{"compound": "CaGeTe2", "space_group": "R-3m", "method": "PET-OMat-S (machine-learned potential)", "Voigt–Reuss–Hill shear modulus [GPa]": 28.83, "Young's modulus (Voigt–Reuss–Hill average) [GPa]": 70.43, "elastic tensor component C11 [GPa]": 73.96, "elastic tensor component C12 [GPa]": 19.05, "elastic tensor component C13 [GPa]": 28.91, "elastic tensor component C33 [GPa]": 79.11}
{"compound": "MoP₄", "space_group": "C2/c, monoclinic", "experiment": "a = 5.313, b = 11.159, c = 5.834 Å (single crystal, 293 K, single-crystal XRD, on the paper's own axes)", "method": "PBEsol", "lattice constant a [Å]": 5.293, "length of lattice vector b [Å]": 11.12, "c [Å]": 5.777, "ρ [g/cm3]": 4.587, "mean nearest-neighbour (NN) spacing [Å]": 2.239, "angle between the a and c axes of the conventional cell [degrees]": 110.5}
{"compound": "K₂PdS₂", "space_group": "Cmc2₁, orthorhombic", "method": "HSE06", "directionally averaged hole effective mass (harmonic mean) [m0]": 1.460, "Voigt–Reuss–Hill shear modulus [GPa]": 14.54, "Young's modulus (Voigt–Reuss–Hill average) [GPa]": 38.38, "highest Γ-point phonon frequency of the simulation cell [cm^-1]": 335.8, "Voigt-Reuss-Hill Poisson ratio ν_VRH": 0.320, "longitudinal sound speed in the polycrystalline material [km/s]": 4.085}
{"compound": "BaTiO₃", "space_group": "R-3, rhombohedral", "experiment": "BaTiO3 (P4mm): electronic permittivity = 5.8 (from n squared), size of the birefringence = 0.064 (single crystal, at 600 nm); BaTiO3 (perovskite, P4mm): refractive index = 2.4", "method": "PBEsol", "average electronic part of the relative permittivity": 4.956, "directionally averaged long-wavelength refractive index": 2.226, "birefringence Δn (ne − no)": -0.149}
{"compound": "CsLi2BiBr6", "space_group": "R-3", "method": "MS1", "average electron effective mass [m0]": 0.96}
{"compound": "Sc₂Se₂Te", "space_group": "Immm, orthorhombic", "method": "PET-OMAD-S+D3(BJ) (machine-learned potential)", "remark": "without LO-TO splitting", "highest Γ-point phonon frequency [cm^-1]": 264}
{"compound": "K₂AuH₅", "space_group": "I4mm, tetragonal", "method": "PET-OMAD-S (machine-learned potential)", "remark": "without LO-TO splitting", "highest Γ-point phonon frequency [cm^-1]": 2007}
{"compound": "FrRb₂Ag₃As₂", "space_group": "R-3m, rhombohedral", "system": "in the FrRb₂Ag₃Sb₂ lattice", "method": "PBEsol", "lowest zone-center optical phonon frequency (negative if imaginary) [cm^-1]": 26.35}
{"compound": "BaCaAuAs", "space_group": "F-43m, cubic", "method": "PBEsol", "remark": "without LO-TO splitting", "highest Γ-point phonon frequency [cm^-1]": 138}
{"compound": "Pt₈NiPd", "space_group": "P4/m, tetragonal", "system": "biaxially strained by +1.6% in the (001) plane", "method": "rev-vdW-DF2", "DOS near EF (about ±0.2 eV) [states/eV per atom]": 1.737, "electron spin polarization in an energy window around EF [%]": -17.39, "highest spin magnetic moment among all atomic sites [Bohr magnetons]": 0.681}
{"compound": "ordered AlZr₀.₅Ti₀.₅", "space_group": "P4mm, tetragonal", "method": "HSE06", "mean atomic volume [Å³ per atom]": 18}
{"compound": "Ta2NbMoP4", "space_group": "P3m1", "method": "PBEsol", "computed E_gap [eV]": 0.0}
{"compound": "CaMg₅Se₆", "space_group": "C2/m, monoclinic", "method": "PBEsol", "enthalpy of formation [eV atom⁻¹]": -1.4}
{"compound": "Fr₂CdH₄", "space_group": "I4/mmm, tetragonal", "method": "HSE06", "remark": "doubtful: two programs disagree under PBEsol", "lowest zone-center optical phonon frequency (negative if imaginary) [cm^-1]": -188.7}
{"compound": "MgZnBe2Se4", "space_group": "I-4", "method": "SG4", "average electron effective mass [m0]": 0.38}
{"compound": "ordered Mg₀.₂Cd₀.₈S₀.₄Se₀.₆", "space_group": "R3m, rhombohedral", "system": "uniaxial strain ε = -1.5% along [0001]", "method": "r2SCAN", "lowest zone-center optical phonon frequency (negative if imaginary) [cm^-1]": 25.38, "average electronic part of the relative permittivity": 5.653, "directionally averaged long-wavelength refractive index": 2.378}
{"compound": "W₂IrPt", "space_group": "Cmmm, orthorhombic", "method": "PBEsol", "remark": "doubtful", "mean magnitude of the group velocity on the Fermi surface [10⁵ m/s]": 4.775}
{"compound": "Fe3PbGe2", "space_group": "P-6m2", "system": "on the lattice of Fe3Sn2Pb", "method": "AM05", "net magnetization [μB/atom]": 1.2}
{"compound": "Ga₂STe₂", "space_group": "Imm2, orthorhombic", "method": "r2SCAN", "lowest zone-center optical phonon frequency (negative if imaginary) [cm^-1]": 64.79, "average electronic part of the relative permittivity": 7.686, "directionally averaged long-wavelength refractive index": 2.772}
{"compound": "Sr₃OS₂", "space_group": "P-3m1, trigonal", "method": "SevenNet-l3i5 (machine-learned potential)", "elastic tensor component C44 [GPa]": 39.74, "Voigt-Reuss-Hill Poisson ratio ν_VRH": 0.266, "longitudinal sound speed in the polycrystalline material [km/s]": 4.947, "transverse elastic wave velocity in the polycrystal [km/s]": 2.792, "Debye temperature (elastic) [K]": 320.0}
{"compound": "YZr₅Al₄", "space_group": "P4/mmm, tetragonal", "method": "HSE06", "computed E_gap [eV]": 0.0}
{"compound": "Zr₂TaSn", "space_group": "Cmcm, orthorhombic", "method": "r2SCAN", "lowest zone-center optical phonon frequency (negative if imaginary) [cm^-1]": 78.52}
{"compound": "CsCdTlCl₆", "space_group": "P312, trigonal", "method": "HSE06", "computed E_gap [eV]": 3.8}
{"compound": "SiO₂", "space_group": "Pnma, orthorhombic", "experiment": "SiO2 (α-quartz, P3121): formation enthalpy = -217.75 kcal/mol (298 K, fluorine bomb calorimetry)", "method": "SevenNet-0 (machine-learned potential)", "enthalpy of formation [eV atom⁻¹]": -2.6}